Simulation summary

At the RPBE level, the (114) surface plane of InPd7 (space group No. 139) shows a H adsorption energy (RPBE) of -0.44 eV.

At the r²SCAN level, the (331) surface plane of N2Zr5 (space group No. 15) shows a surface energy γ of 2.08 J/m^2.

According to r2SCAN+rVV10, Mg(ClO4)2·2H2O (space group C2/m) has a mean atomic volume of 10.7 Å³/atom.

At the r²SCAN level, the (20-25) surface plane of Nb3O (space group No. 167) shows a surface energy γ of 2.09 J/m^2.

According to HSE06, CaAl2SiN4 (space group I-42m) has a calculated VBM–CBM gap of 4.58 eV.

According to r²SCAN, O28OsTa7Zn8 (space group No. 1) (remark: the magnetic order is undecided) has a magnetization M of 0.07 μB per atom.

According to r²SCAN, Bi17MoO36Y6 (space group No. 1) has a modulus of rigidity of 26 GPa and a Young's modulus (Y) of 67 GPa.

At the r²SCAN level, GeHf2Sb3 (space group No. 115) shows a density of 9.87 g/cm^3, an energy above the lowest-energy combination of other phases of 4 meV per atom, a cohesive energy of the solid of 4.53 eV per atom and a D(EF) of 0.32 per eV per atom.

At the DD-RSH-CAM level, Nd2Hf2O7 (space group Fd-3m) (remark: 4f levels left out) shows a calculated difference between the lowest direct and fundamental band gaps (E_dir − Eg) in DD-RSH-CAM of 0.04 eV.

According to the study of adsorption in HSE06+D4 (starting from r2SCAN's structures), the (011) surface of HfZrO (space group P21/c) has an energy of adsorption of hydrogen from D4-corrected HSE06 of -0.92 eV.

At the the study of doping limits (r2SCAN+rVV10, against HSE06's band edges) level, As2Ga4SnTe (space group No. 121) shows an EC − EF at the n-type doping limit of 0.16 eV and an E_pin(p-type) − E_VBM of 0.18 eV.

At the HSE06 level, Hg4MgTe5 (space group No. 119) shows a magnetization M of 0.00 μB per atom.

At the r²SCAN level, 1T-HfSe2 shows a high-frequency dielectric constant ε∞ (r2SCAN) of 9.19. Experimentally, HfSe2 (P-3m1) has an electronic permittivity of 8.05 (in the basal plane, infrared reflectivity).

At the r²SCAN level, Pd4Al3Ge (space group R3) shows a heat of formation of -0.78 eV per atom.

At the r2SCAN+U level, Ga2NiO4 (space group No. 74) shows a modulus of rigidity of 94 GPa and a Young's modulus (Y) of 245 GPa.

At the r²SCAN level, the (110) surface plane of CNZr4 (space group No. 74) (remark: on (110), with the saddle 0.73 eV below the gas) shows a dissociative adsorption barrier of gas-phase H2O (r2SCAN) of 0.00 eV.

At the the study of doping limits (r2SCAN, against HSE06's band edges) level, CdMg2S3 (space group No. 36) shows an E_pin(p-type) − E_VBM of 0.32 eV and an EC − EF at the n-type doping limit of -0.167 eV.

According to r²SCAN, the (210) surface plane of β-NaFeO2-type MgN2Si (remark: may be polar) has a surface energy γ of 2.33 J/m^2.

According to r2SCANh, As32GeMg8Si16Zn7 (space group No. 82) has a magnetization M of 0.00 μB per atom.

At the HSE06 level, Sc2Se4Zn spinel shows a calculated minimum direct band gap of 1.01 eV and a calculated band gap with SOC of 0.85 eV. In experiments on it, the band gap is 1.35 eV (powder, diffuse reflectance).

At the r²SCAN level, the (010) surface of HfZr3N (space group Pmn21) shows a surface energy γ of 1.78 J/m^2.

According to the RPA on the rivals' mixture (on r2SCAN's orbitals), O8SnTi3 (space group No. 3) has a RPA energy relative to competing phases of 5 meV per atom.

According to r²SCAN, Ga3Ir4Mn (space group No. 47) has a highest magnetic moment on any atom of 3.90 μ_B, a spontaneous magnetization of 0.00 T, an absolute value of the spin polarization at EF of 0.00 % and an E(lowest non-FM order) − E(FM) of -22 meV per magnetic atom.

According to HSE06, Br2Hg5 (space group No. 15) has a calculated VBM–CBM gap of 0.98 eV.